Calculated properties

Sn2GeSi (space group P-4m2, #115), under 8 GPa by r2SCAN -> lattice parameter along the a axis 4.149 Å, unit cell dimension c 5.842 Å, volumetric mass density 5.582 g/cc, mean NN distance 2.530 Å, min. Ge–1NN distance 2.552 Å, distance from Ge to its farthest first-shell neighbor 2.552 Å
CaCl2 (space group R-3m) by r2SCAN+D3(BJ) -> lattice parameter along the a axis 4.091 Å, unit cell dimension c 34.14 Å, volumetric mass density 2.234 g/cc, mean NN distance 2.741 Å, avg. distance from Cl to its 3 NNs 2.741 Å [experiment: CaCl2 (Pnnm): density = 2.15 g/cm³ (given as specific gravity)]
RbCdSbBr3Cl3 (space group P1, #1) by PBEsol -> lattice parameter along the a axis 6.991 Å, lattice parameter b 7.007 Å, unit cell dimension c 7.323 Å, volumetric mass density 3.552 g/cc, mean NN distance 2.742 Å
BiSbSTeSe (space group Cm, #8), biaxial ε_∥ = +2%, (100) plane by r2SCAN+D3(BJ) -> lattice parameter along the a axis 19.62 Å, lattice parameter b 4.198 Å, unit cell dimension c 7.314 Å, volumetric mass density 6.311 g/cc, mean NN distance 2.795 Å, min. Se–1NN distance 2.671 Å
Sn2Ge2SSe3 (space group Pm, #6) by r2SCAN+rVV10 -> lattice parameter along the a axis 4.536 Å, lattice parameter b 3.918 Å, unit cell dimension c 11.17 Å, volumetric mass density 5.450 g/cc, mean NN distance 2.608 Å, lattice angle β of the conventional cell 90.32 deg
GdIr2Si2 (space group I4/mmm), -2% biaxial strain in the (001) plane by PBEsol -> lattice parameter along the a axis 3.963 Å, unit cell dimension c 10.10 Å, volumetric mass density 12.52 g/cc, mean NN distance 2.510 Å, min. Si–1NN distance 2.373 Å, distance from Si to its farthest first-shell neighbor 2.438 Å [experiment: unstrained GdIr2Si2 (I4/mmm): a = 4.06, c = 9.93 Å (X-ray diffraction)]
Sn2Ge3SiN8 (space group R3m, #160) by r2SCAN -> lattice parameter along the a axis 5.946 Å, unit cell dimension c 14.74 Å, volumetric mass density 6.575 g/cc, mean NN distance 1.934 Å, min. Sn–1NN distance 2.009 Å, distance from Sn to its farthest first-shell neighbor 2.140 Å
Cs2H2SSe (space group P1) by PBEsol -> lattice parameter along the a axis 4.891 Å, lattice parameter b 5.377 Å, unit cell dimension c 7.252 Å, volumetric mass density 3.391 g/cc, mean NN distance 2.012 Å, average distance between each S atom and its closest neighbour 1.359 Å
Mg2CoZn2Cu (space group C2/m, #12) by r2SCAN -> lattice parameter along the a axis 8.522 Å, lattice parameter b 4.957 Å, unit cell dimension c 5.077 Å, volumetric mass density 5.806 g/cc, mean NN distance 2.576 Å, lattice angle β of the conventional cell 126.4 deg
triiron tetraselenide (Fe3Se4) (space group Fd-3m, #227), under 5 GPa by PBEsol (remark: doubtful) -> lattice parameter along the a axis 9.688 Å, volumetric mass density 7.062 g/cc, mean NN distance 2.241 Å, avg. NN distance at the Se site (4 neighbors) 2.325 Å [experiment: Fe3Se4 (monoclinic, pseudo NiAs type, C2/m) at ambient pressure: density = 6.52 g/cm³ (powder, 293 K, X-ray density from cell, neutron diffraction)]
WSTe (space group R3m, #160), biaxial ε_∥ = -1.5%, (0001) plane by r2SCAN+D3(BJ) -> lattice parameter along the a axis 3.297 Å, unit cell dimension c 20.00 Å, volumetric mass density 9.088 g/cc, mean NN distance 2.512 Å, min. S–1NN distance 2.416 Å, distance from S to its farthest first-shell neighbor 2.416 Å
ThOsH6 (space group R-3m, #166) by r2SCAN -> lattice parameter along the a axis 4.545 Å, unit cell dimension c 11.63 Å, volumetric mass density 10.25 g/cc, mean NN distance 1.785 Å, min. Os–1NN distance 1.683 Å, distance from Os to its farthest first-shell neighbor 1.683 Å
molybdenum dinitride (MoN2) (space group P63/mmc, #194), +2.4% [1-100] uniaxial strain by r2SCAN -> lattice parameter along the a axis 2.963 Å, unit cell dimension c 7.699 Å, volumetric mass density 7.142 g/cc, mean NN distance 1.618 Å, min. N–1NN distance 1.382 Å, distance from N to its farthest first-shell neighbor 1.382 Å
Ba2Sr2Ti2Te7Se (space group P1, #1) by PBEsol -> lattice parameter along the a axis 7.307 Å, lattice parameter b 7.358 Å, unit cell dimension c 9.379 Å, volumetric mass density 5.262 g/cc, mean NN distance 2.759 Å, min. Te–1NN distance 2.560 Å
CdHgS2 (space group C2), +1.2% biaxial strain in the (010) plane by r2SCAN -> lattice parameter along the a axis 20.56 Å, lattice parameter b 4.038 Å, unit cell dimension c 7.125 Å, volumetric mass density 6.768 g/cc, mean NN distance 2.442 Å, distance from S to its farthest first-shell neighbor 2.785 Å
InGaO3 (space group Cmc21, #36), +0.75% [100] uniaxial strain by r2SCAN+D3(BJ) -> lattice parameter along the a axis 3.284 Å, lattice parameter b 14.62 Å, unit cell dimension c 5.130 Å, volumetric mass density 6.270 g/cc, mean NN distance 1.911 Å, min. Ga–1NN distance 1.807 Å